Q: What does r2SCAN+rVV10 give for Cu₄BaKAs₄ (Cmmm, No. 65)?
A: The E_form is -0.4 eV atom⁻¹.

Task: estimate the PBE result for Ir₂Ba₂I (R-3m, No. 166).
Answer: density 7.95 g/cm3, energy relative to competing phases -194 meV per atom, atomization energy per atom 4.74 eV atom⁻¹ and total density of states (TDOS) at EF 0.88 per eV per atom

Q: What does Boltzmann equation in PET-MAD, on a structure that the potential relaxed and DFT didn't give for lanthanum orthoantimonate (LaSbO₄) (C2/c, No. 15) (temperature: 300)?
A: The proportion of lattice thermal conductivity due to interband phonon tunnelling at 300 K (Boltzmann transport, machine-learned interatomic potential) is 6 %, the 4-phonon scattering normalised by total scattering for heat-transporting modes at 300 K (phonon Boltzmann equation, MLFF) is 6 % and the phonon mean-free-path at a normalised accumulated thermal conductivity of 0.5 at 300 K (Peierls–Boltzmann equation, ML interatomic potential) is 22.9 nm.

Task: estimate the r2SCAN+rVV10 result for PtRb₂I₄ (P4/mmm, No. 123).
Answer: volume 44 A^3/atom

Task: estimate the r2SCAN+rVV10 result for InZnLi₂ (F-43m, No. 216).
Answer: E_form -0.3 eV atom⁻¹

Q: What does r²SCAN give for SnTiOF₄ (P4, No. 75)?
A: The density is 3.99 g/cm3, the energy relative to competing phases is 58 meV per atom and the atomization energy per atom is 5.06 eV atom⁻¹.

Q: What does HSE06 give for bismuth selenoiodide (BiSeI) (Pnma, No. 62)?
A: The calculated minimum direct energy gap is 2.20 eV.
Experiment gives BiSeI (Pnma) a smallest direct gap of 1.39 eV (film, room-temperature photoluminescence peak).

Task: estimate the phonons alone in PBEsol, at 300 K result for Ag₂Li (I4/mmm, No. 139).
Answer: electron mean free path at 300 K 24.5 nm

Task: estimate the r2SCAN, from the optical spectrum result for Th2Pd2In (P4/mbm).
Answer: ωp,intra 3.57 eV

Task: estimate the r²SCAN result for platinum cobaltate delafossite.
Answer: r2SCAN square-wire resistivity ρ (w = 8 nm, T = 300 K) 8.1 μΩ cm

Q: What does r²SCAN give for PbTlBO₃ (P3, No. 143)?
A: The E_form is -1.7 eV atom⁻¹.

Task: estimate the r2SCAN, of the electrons alone result for Cu₂BaS₂ (P-3m1, No. 164).
Answer: linear birefringence 0.196 and optical index n 2.885

Task: estimate the r2SCAN+rVV10 result for KGe₂As₂ (R-3m, No. 166).
Answer: E_form -0.2 eV atom⁻¹

Q: What does r²SCAN give for HfCu₂Tl₂S₄ (C2/m, No. 12)?
A: The E_form is -0.9 eV atom⁻¹.

Q: What does r2SCAN+rVV10 give for Tl₃AuPd₂ (Cmmm, No. 65)?
A: The magnetization M is 0.0 μB/atom.

Task: estimate the r²SCAN result for IrReSi₂ (P2₁, No. 4).
Answer: volume 14 A^3/atom

Q: What does r2SCAN+rVV10 give for ScCsI₃ (P6₃/mmc, No. 194)?
A: The density is 4.69 g/cm3, the energy relative to competing phases is -7 meV per atom, the atomization energy per atom is 3.38 eV atom⁻¹ and the total density of states (TDOS) at EF is 0.42 per eV per atom.

Q: What does r2SCAN+rVV10 give for Li₂SiN₂ (P4₂/nmc, No. 137)?
A: The volume is 8 A^3/atom.

Task: estimate the r²SCAN result for body-centered orthorhombic beryllium hydride.
Answer: density 0.78 g/cm3, energy relative to competing phases -90 meV per atom and atomization energy per atom 2.91 eV atom⁻¹
When BeH2 (amorphous) is measured, the density is 0.65 g/cm³ (298 K).

Q: What does HSE06 give for BaCsAs (F-43m, No. 216)?
A: The calculated bandgap is 1.3 eV.

Task: estimate the r²SCAN result for Al₄Zn₄YP₈ (P3m1, No. 156).
Answer: magnetization M 0.0 μB/atom

Q: What does PBE give for AuSrLiSbAs (P4/nmm, No. 129)?
A: The density is 6.79 g/cm3, the energy relative to competing phases is 39 meV per atom, the atomization energy per atom is 3.09 eV atom⁻¹ and the total density of states (TDOS) at EF is 0.17 per eV per atom.

Q: What does PBEsol give for Ir₇Sc₄Si₆ (Im-3m, No. 229)?
A: The average linear CTE at 300 K from full quasi-harmonic PBEsol calculations is 8.0 10⁻⁶/K and the degree of compensation of positive thermal expansion by NTE modes at T = 300 K, calculated with PBEsol is 0.0 %.

Q: What does r²SCAN give for tI32-BaGe₃?
A: The density is 5.98 g/cm3, the energy relative to competing phases is 146 meV per atom, the atomization energy per atom is 3.74 eV atom⁻¹ and the total density of states (TDOS) at EF is 0.41 per eV per atom.